Calculated properties

| crystal | symmetry | system | functional | remark | result | lab value |
|---|---|---|---|---|---|---|
| Cd3ZnO4 | Cmmm, no. 65 | - | hybrid DFT (HSE06) | - | calculated Eg (direct) 0.890 eV | Cd3ZnO4 (alloy, Fm-3m): optical gap 2.8 eV |
| WInO4 | P21/c, no. 14 | under uniaxial strain of -2.4% in the [100] direction | DFT (r2SCAN) | - | atomic volume 12.0 A^3/atom | - |
| TaNb5Fe2 | I4/mmm | - | PET-OMat-S (machine-learned potential) | - | minimum optical phonon frequency ω_min at the Γ point (imaginary modes negative) 116.4 cm⁻¹ | - |
| BaMgAl | I4/mmm, no. 139 | under uniaxial strain of -1% in the [110] direction | HSEsol | - | calculated band gap 0.00 eV | - |
| MoRu3RhAl3 | Amm2, no. 38 | - | hybrid DFT (HSE06) | - | calculated band gap 0.00 eV | - |
| Mg2V2IBr7 | Cm, no. 8 | - | HSE06+D3(BJ) | not the ground state | calculated band gap 3.81 eV | - |
| Sr2ScNbO6 | Fm-3m | - | DFT-PBEsol | - | E_form -3.20 eV/atom | - |
| HfNb2Au9 | P-3m1, no. 164 | - | DFT (r2SCAN) | - | density ρ 16.39 g/cc; lattice parameter a 5.904 angstrom; average Hf-site bond length (12 nearest neighbors) 2.950 angstrom | - |
| MgAcGeBr | R-3m | - | mBEEF | - | calculated Eg (direct) 1.433 eV | - |
| PdAuSn4 | P4/mmm, no. 123 | - | DFT-PBEsol | - | E_form -0.29 eV/atom | - |
| CaYPd4In2 | P-6m2, no. 187 | - | DFT-PBEsol | - | atomic volume 19.9 A^3/atom | - |
| VMo3 | Fm-3m, no. 225 | cell parameters taken from NbMo3 | DFT (r2SCAN) | - | average nearest-neighbor distance 2.757 angstrom; average V-site bond length (8 nearest neighbors) 2.757 angstrom | - |